At the PET-OMAD-S (machine-learned potential) level, Li3BiTe4 (I-42m) shows a formation energy per atom of -0.43 eV/atom.
At the PET-MAD-S 1.6 (machine-learned potential) level, Cd1 Te2 Zn1 (P3m1, No. 156) (+0.75% axial strain in the [11-20] direction) shows a strain-induced change in total energy of 0.213 meV per atom and a uniaxial stress (+ tensile, − compressive) of 0.303 GPa.
At the WC level, Ge2 O6 Ti1 (C2, No. 5) (+1.5% equibiaxial strain in (001)) shows a computed electronic band gap of 3.81 eV.
According to PET-MAD-S 1.6 (machine-learned potential), Cl6 Sn1 Tl2 (Fm-3m, No. 225) (+0.8% equibiaxial strain in (110)) has a strain-induced change in total energy of 0.359 meV per atom and a mean biaxial stress (tension positive) of 0.257 GPa.
At the Tersoff (force field) level, 4H-Ge (P63/mmc, No. 194) shows an average volume per atom of 22.6 Å^3/atom. In experiments on Ge (Fd-3m), the volume is 22.63 Å³/atom (298 K, diffraction).
According to GGA-PBEsol, B1 Ni6 Sn2 (P-62m, No. 189) has a density ρ of 9.136 g/cc, an average nearest-neighbor distance of 2.254 Å, a lattice parameter along the a axis of 6.444 Å, a lattice constant c of 3.034 Å and an average of the 9 shortest interatomic distances from the Sn site of 2.584 Å.
According to GGA-PBEsol, PtRhAl4 (P4/mmm) has a DOS within ~0.2 eV of EF of 0.425 states/eV per atom.
At the GFN1-xTB (tight binding) level, tetragonal PtS (+0.5% equibiaxial strain in (100)) shows an average volume per atom of 18.7 Å^3/atom. As measured, unstrained PtS (P42/mmc) has a volume of 18.36 Å³/atom (diffraction).
According to LAK, In2Al3Sb2As3 (R3m) has a computed electronic band gap of 0.30 eV.
At the r²SCAN level, TiWO5 (Pmn21) shows an average volume per atom of 13.2 Å^3/atom.
According to GGA-PBE, F1 H7 Mg4 (Amm2, No. 38) has an electron effective mass m* of 0.47 m_e.
At the HSE06 level, rutile TiO2 (P42/mnm, No. 136) shows a computed electronic band gap of 3.40 eV. In experiments on TiO2 (P42/mnm), the band gap is 3.0 eV (rutile, direct).
At the GGA-PBE level, a sheet of NbS2 (on the lattice of NbSe2) shows a DOS within ~0.2 eV of EF of 0.716 states/eV per atom.
At the GGA-PBE level, C1 Cr4 Fe2 (Fd-3m, No. 227) shows a lattice parameter along the a axis of 10.59 Å.
At the GGA-PBE level, a 2D slab of Ni1 O1 (in the SnO lattice) shows a magnetization M of 0.57 μB per atom.
At the PBE+U level, Ba2 Cr4 La2 O11 (Cmmm, No. 65) shows a formation energy per atom of -2.91 eV/atom.
According to MACE-MPA-0 (machine-learned potential), In2GaPAs2 (Imm2) (+1% biaxial strain in the (100) plane) has an average volume per atom of 27.0 Å^3/atom.
According to HSEsol, Ag1 Cr1 S2 (P-3m1, No. 164) (in the NaCrS2 lattice) has a magnetization M of 0.75 μB per atom.
According to GGA-PBE, a sheet of SnBiSbTe4 has a VBM depth below vacuum of 4.90 eV.
At the GGA-PBEsol level, Al1 Re2 (I4/mmm, No. 139) shows a computed electronic band gap of 0.00 eV.
At the r²SCAN level, Nb1 Si6 Ta2 (C222, No. 21) (+1% equibiaxial strain in (001)) shows a lattice parameter along the a axis of 4.833 Å, a lattice parameter b of 8.372 Å, a lattice constant c of 6.540 Å, a density ρ of 7.822 g/cc, an average nearest-neighbor distance of 2.569 Å and a minimum first-shell distance around Si of 2.550 Å.
According to LDA, Cl4 Cu1 Ga1 (Cmmm, No. 65) (remark: doubtful: it includes the strain energy of another functional's geometry) has a formation energy per atom of -0.99 eV/atom.
At the GGA-PBEsol level, Ge1 O8 Si3 (C2, No. 5) (under 16 GPa pressure) shows a lattice parameter along the a axis of 6.353 Å, a lattice parameter b of 6.265 Å, a lattice constant c of 6.087 Å, a density ρ of 3.905 g/cc, an average nearest-neighbor distance of 1.622 Å and a minimum first-shell distance around Si of 1.607 Å.
According to PW91, CsAgF2 (R-3m) has an electron effective mass m* of 0.47 m_e.